Simulation summary

GW (G0W0@PBE) gives AlBN2 [Cm] a calculated band gap of 6.34 eV.

DFT-PBEsol predicts that the (100) surface of Hf4TiC5 [C2/m] (13.9 Å film) has a calculated band gap of 0.00 eV.

hybrid DFT (HSE06) gives a two-dimensional (2D) nanosheet of PdPtBr4 (palladium platinum bromide) a calculated band gap of 2.53 eV.

HSE06@PBE predicts that zinc-blende aluminum monophosphide(110) surface (7.8 Å slab) has a calculated band gap of 2.17 eV. Experiment gives bulk AlP (zincblende, F-43m) a band gap of 2.42 eV (300 K, indirect).

DFT (LDA) gives ordered Al0.5In0.25Ga0.25Te0.75Se0.25(010) surface [Immm] (14.6 Å slab) a calculated band gap of 0.00 eV.

DFT-PBE gives the (11-20) surface of Sn2Si3C4Ge [P3m1] (5.2 Å film) a calculated band gap of 0.00 eV.

hybrid DFT (HSE06) gives H4MnO2BrCl [Cm] a calculated band gap of 4.60 eV.

PBE+D3(BJ) predicts that a sheet of gray As [R-3m] (1 layer) has a calculated band gap of 1.54 eV. In the lab, bulk As (amorphous) shows a band gap of 1.18 eV (300 K).

AM05 gives Ga3B2As4Sb(11-20) surface [R3m] (3.9 Å slab) a calculated band gap of 1.35 eV.

DFT-PBEsol predicts that ordered NiGe0.5Si0.5(010) surface [P21/m] (3.4 Å slab) has a calculated band gap of 0.00 eV.

DFT-PBEsol gives Ca6Ge2SO [C2/m] a calculated band gap of 0.58 eV.

PBE+D3(BJ) predicts that CaFCl(11-20) surface [P63/mmc] (5.9 Å slab) has a calculated band gap of 5.18 eV.

HSE06@PBE predicts that Si2GeO6 [C2] has a calculated band gap of 6.69 eV.

AM05 predicts that intermetallic TiFe3Co2(100) surface [Cmmm] (8.0 Å slab) (remark: doubtful) has a calculated band gap of 0.00 eV.

DFT (LDA) predicts that intermetallic RuCoGa2(110) surface [P4/mmm] (4.1 Å slab) has a calculated band gap of 0.00 eV.

HSEsol predicts that the (100) face of TiSiO4 (titanium orthosilicate) [Cmmm] (9.4 Å slab) has a calculated band gap of 2.17 eV.

DFT (r2SCAN) gives NbSi3C4(11-20) surface [R3m] (6.3 Å slab) a calculated band gap of 0.45 eV.

DFT (LDA) predicts that the (010) surface of TiMo2 [Fmmm] (6.9 Å film) has a calculated band gap of 0.00 eV.

HSE06@PBE predicts that the (11-20) surface of InGaN2 [P3m1] (6.7 Å film) has a calculated band gap of 1.79 eV. When In0.5Ga0.5N (alloy, wurtzite, P63mc) is measured, the band gap is 1.75 eV (film, 295 K, optical absorption).

DFT (LDA) predicts that a (10-10) thin film of Zr (zirconium) (thickness ≈ 11 Å) has a calculated band gap of 0.00 eV.

DFT-PBEsol predicts that the (010) face of InGaAlP3 (indium gallium aluminum phosphide) [Imm2] (7.9 Å slab) has a calculated band gap of 1.13 eV.

WC gives t-hafnium(IV) oxide(101) surface (11.7 Å slab) a calculated band gap of 4.17 eV. Experimentally, bulk HfO2 (P21/c) has a band gap of 5.9 eV.

hybrid DFT (HSE06) gives FeAsS [P21/c] (remark: doubtful) a calculated band gap of 1.41 eV. In the lab, it shows a band gap of 0.78 eV.

DFT (LDA) gives the (010) surface of BaSbBr [Fdd2] (12.8 Å film) (remark: doubtful: the gap is so narrow that the bands may be crossed or inverted) a calculated band gap of 0.09 eV.